[HISS] Cu3Au-type SnPt₃: volume = 16.0 Å³/atom; vs experimental value: volume = 16.00 Å³/atom (diffraction)
[r2SCAN] In2Zr2Se3S3 (Pm), +2% biaxial strain in the (001) plane: distance from selenium to the furthest atom in its first coordination sphere = 2.822 angstrom, out-of-plane strain normal to (001) = -0.501 %
[N12] TiCr2MnO8 (Cm): magnetic moment per atom = 0.58 μB per atom
[r2SCAN] Mg2SnO4 (C2/m): formation energy from the elements = -2.47 eV/atom
[HSE06] CdLi₂STe (P3m1), +3% biaxial strain in the (0001) plane: out-of-plane strain normal to (0001) = -2.118 %
[PBEsol] LiBaP (P6₃/mmc): volume = 24.7 Å³/atom
[HSE06] Cu₂Pt (C2/m), at 16 GPa: calculated bandgap energy = 0.00 eV
[r2SCAN] Li4In2Al2Se3S5 (P1): conduction-band effective mass = 0.36 m_e